Calculated properties

EAM (force field) gives AgW3 (No. 221) (remark: without LO-TO splitting) a highest Γ-point phonon frequency of 185 1/cm.
PBEsol gives Cd2LiP2 (No. 139) a density of states within about 0.2 eV of the Fermi energy of 0.362 states/eV per atom, an orientationally averaged unscreened plasma frequency of 4.567 eV, an unscreened plasma energy in the basal plane of 2.371 eV, a Drude ħω_p (c-axis component) of 7.164 eV, a ρ0λ averaged over transport directions of 16.78 10⁻¹⁶ Ω m² and a ρλ perpendicular to the c-axis of 60.38 10⁻¹⁶ Ω m².
vdW-DF-cx predicts that AlInNSb (No. 160) has an average volume per atom of 22.0 Å3/atom.
PBEsol predicts that Ru2Si2Y (No. 139) has a room-temperature resistivity of 15.2 uOhm cm.
r2SCAN gives B2 GaRu (No. 221) a room-temperature resistivity of 10.5 uOhm cm.
Experiment gives B2Y (P6/mmm) a volume of 11.98 Å³/atom (diffraction). PBEsol predicts that AlB2-type B2Y (No. 191) has an average volume per atom of 11.8 Å3/atom.
PBEsol gives AlB2-type TiB2 (P6/mmm) (at 5 GPa) (remark: without LO-TO splitting) a highest Γ-point phonon frequency of 924 1/cm.
PET-OMAD-S (machine-learned potential) gives CHfMo (No. 160) (remark: without LO-TO splitting) a highest Γ-point phonon frequency of 697 1/cm.
PBEsol gives CN2NbTi2 (No. 107) (lattice fixed to that of Zr2NbCN2) a density of states within about 0.2 eV of the Fermi energy of 0.398 states/eV per atom, an orientationally averaged unscreened plasma frequency of 5.905 eV, an unscreened plasma energy in the basal plane of 6.931 eV, a Drude ħω_p (c-axis component) of 2.916 eV, a ρ0λ averaged over transport directions of 9.098 10⁻¹⁶ Ω m² and a ρλ perpendicular to the c-axis of 6.815 10⁻¹⁶ Ω m².
PBEsol predicts that B2 RuV (No. 221) has a bulk modulus B0 of 277 GPa.
Experimentally, CdSe (F-43m) has a band gap of 1.67 eV (zincblende). AM05+U predicts that zinc-blende CdSe has a calculated bandgap energy of 0.56 eV.
Measurements on AgCd (Pm-3m) find a volume of 18.46 Å³/atom (diffraction). PBEsol predicts that B2 AgCd has an average volume per atom of 18.1 Å3/atom.